Calculated properties

At the DFT-PBE level, KYPt2Sb2 (Pmm2) shows a volume of 24 A^3/atom.

According to DFT-PBEsol, zinc-blende InP (F-43m) (-1% biaxial strain in the (001) plane) has a volume of 25 A^3/atom. In the lab, unstrained InP (F-43m) shows a volume of 25.03 Å³/atom (diffraction).

At the DFT-r2SCAN level, NaLaGe2O6 (I-42m, tetragonal) shows a volume of 11 A^3/atom.

At the DFT-PBE level, zinc blende Sn0.5Ge0.5 shows a volume of 30 A^3/atom.

According to rev-vdW-DF2, nickel bromide (P-3m1, trigonal) (starting from the octahedral 1T polytype) has a volume of 23 A^3/atom. Measurements on NiBr2 (R-3m) find a volume of 24.21 Å³/atom (diffraction).

At the MACE-MPA-0 (machine-learned potential) level, wurtzite ZnTe (P63mc) shows a volume of 30 A^3/atom. Experiment gives it a volume of 27.59 Å³/atom (diffraction).

At the DFT-PBEsol level, CsLuTi2O6 (Amm2, orthorhombic) (under an applied pressure of 3 GPa) shows a volume of 12 A^3/atom.

According to DFT-PBEsol, Al2TaNbO8 (P2, monoclinic) has a volume of 10 A^3/atom.

At the DFT-r2SCAN level, NiSb3 (Im-3) (-1.5% biaxial strain in the (110) plane) shows a volume of 24 A^3/atom.

According to MEAM (force field), FeCo3 (P-6m2, hexagonal) has a volume of 11 A^3/atom.

At the PET-OMat-S (machine-learned potential) level, Zr4CdAlC2 (P-6m2, hexagonal) shows a volume of 18 A^3/atom.

At the PBE+U level, NaCrSn2O6 (C2/c, monoclinic) shows a volume of 13 A^3/atom.